Computed values

BaSrCuGe, (11-20) film, about 9 Å thick (on the ordered crystal's own axes), with Ca for the outermost Ba by SOGGA -> electronic density of states near the Fermi level (within about 0.2 eV) 0.697 states/eV per atom
CaCdGe [P4/nmm] by GGA-PBEsol -> atomic volume 23 Å³/atom
A15 Mo3Al [Pm-3n], Nb substituting for Al, 1 in 8 by r2SCAN-L -> substitution energy 1.6 eV
Zr2ZnAl [I4/mmm, #139] by r2SCAN meta-GGA -> a 4.333 Å, cell length c 8.010 Å, density 6.070 g/cm³, mean nearest-neighbour (NN) spacing 2.950 Å, minimum atomic pair distance r_min 2.950 Å
Mg3Hf3Zr(0001) slab [P63/m, #176], film thickness 4.9 Å by r2SCAN+SOC -> E_vac − E_F 3.9 eV
La5Pb3Se [P63/mcm, #193], Xe_i⁰, 36-atom cell, chemical potentials of the pure elements by r2SCAN+SOC (remark: doubtful: it includes the strain energy of another functional's geometry) -> ΔE_f 4.5 eV
Hf3Fe2In3 [P31m, #157], Cd_In, 1 out of 9 by HSE06 hybrid DFT -> electronic density of states near the Fermi level (within about 0.4 eV) 0.551 states/eV per atom
UPb2TeO8 [P21/c, #14] by HSE06 hybrid DFT -> atomic volume 15 Å³/atom [measured: volume 14.77 Å³/atom (296 K, diffraction)]
LaRhNiAl2 [Cmme, #67] by r2SCAN+SOC -> electronic density of states near the Fermi level (within about 0.4 eV) 0.601 states/eV per atom
K2LaReN4 [I-4, #82] by PET-OMat-S (machine-learned potential) (remark: doubtful: it relaxed to a cell whose proportions differ from the given one's by over 8%) -> min. optical phonon freq. at Γ (imag. as negative) 64.63 1/cm
K2ScRuO6 [Fm-3m], neutral Sc-on-Ru antisite, 40-atom cell, from the pure elements by r2SCAN+rVV10 -> ΔE_f -0.7 eV
Li3CuCl4(11-20) slab [R3m, #160], film thickness 7.6 Å by r2SCAN meta-GGA -> specific surface energy 0.2 J m⁻²
Cu2Al, slab model of the (001) surface, approx. thickness 11 Å, Sn instead of the outermost Al by WC -> E_vac − E_F 4.4 eV
ordered Cs0.75Rb0.25PbBr3 [Im-3m, #229] by r2SCAN meta-GGA (remark: doubtful: the cell and its end members may not have kept one structure) -> formation energy referenced to the Pm-3m phases of CsPbBr3 and RbPbBr3 -0.023 meV/atom
CaLaPdAg [Pm] by HSE06 hybrid DFT -> atomic volume 27 Å³/atom
HfZn8(110) slab [I4/mmm, #139], film thickness 11.7 Å by vdW-DF-C09 -> electronic density of states near the Fermi level (within about 0.2 eV) 0.389 states/eV per atom
Ir4P3N5 [P1, #1] by N12 -> atomic volume 11 Å³/atom
BaCuSb(11-20) slab [P63/mmc, #194], film thickness 4.5 Å by N12-SX -> theoretical minimum direct energy gap 1.599 eV
Ta2Mo [P4/nmm], W substituting for Mo, 1 in 8 by mBEEF -> electronic density of states near the Fermi level (within about 0.4 eV) 0.932 states/eV per atom
YScSe2(11-20) slab [R3m, #160], film thickness 7.6 Å by HSE06 hybrid DFT -> theoretical bandgap 0.0 eV
LuIrAl [P-62m], (10-10) surface, 12.0 Å film by vdW-DF-C09 -> electronic density of states near the Fermi level (within about 0.2 eV) 0.709 states/eV per atom
YRhAu2 [I-4m2] by GGA-PBEsol -> electronic density of states near the Fermi level (within about 0.2 eV) 0.391 states/eV per atom, mean Fermi speed 5.093 10⁵ m/s, VRH shear modulus G 55.33 GPa, isotropic Young's modulus in the Voigt–Reuss–Hill (VRH) scheme 147.6 GPa, second-order elastic constant C11 194.2 GPa, second-order elastic constant C12 123.9 GPa
InAl2P2Sb(100) slab [I-4m2, #119], film thickness 4.1 Å by GW (G0W0@r2SCAN) -> theoretical bandgap 3.1 eV
RuP3(001) slab [P-1, #2], film thickness 10.9 Å by PET-MAD-S 1.6+D3(BJ) (machine-learned potential) -> specific surface energy 2.0 J m⁻²
Fe5Al2 [R-3m, #166], C_i⁰, 28-atom simulation cell by r2SCAN meta-GGA -> max. displacement of host atoms 0.404 Å
BaPdAg2Ga4 [R-3m, #166], Ni_Pd, 1 out of 4 by optB88-vdW (remark: doubtful: it includes the strain energy of another functional's geometry) -> substitution energy 0.7 eV
Cd2ZnS2Te(11-20) slab [P3m1, #156], film thickness 4.1 Å by r2SCAN+D3(BJ) -> theoretical minimum direct energy gap 2.631 eV
K2TiBr4I2(001) slab [C2/m, #12], film thickness 12.5 Å by HSE12 (remark: doubtful: it includes the strain energy of another functional's geometry) -> specific surface energy 0.0 J m⁻²
CdZn6Se7 [R3m], neutral Zn vacancy (site 3 of 6), 42-atom cell, from the pure elements by DFT-LDA (remark: doubtful: it includes the strain energy of another functional's geometry) -> ΔE_f 3.3 eV
Ba4Ag2O(100) slab [P21/m, #11], film thickness 14.6 Å by r2SCAN meta-GGA -> specific surface energy 0.5 J m⁻²
PtZnIn [F-43m], (110) surface, 4.3 Å film by r2SCAN meta-GGA -> mean nearest-neighbour (NN) spacing 2.552 Å, film thickness t from the outermost nuclear positions 2.690 Å, minimum atomic pair distance r_min 2.477 Å
ordered In0.75Ga0.25As0.625Sb0.375 [Pm, #6], Sn_As (site 3 of 5), 1 out of 10 by r2SCAN meta-GGA -> substitution energy 1.1 eV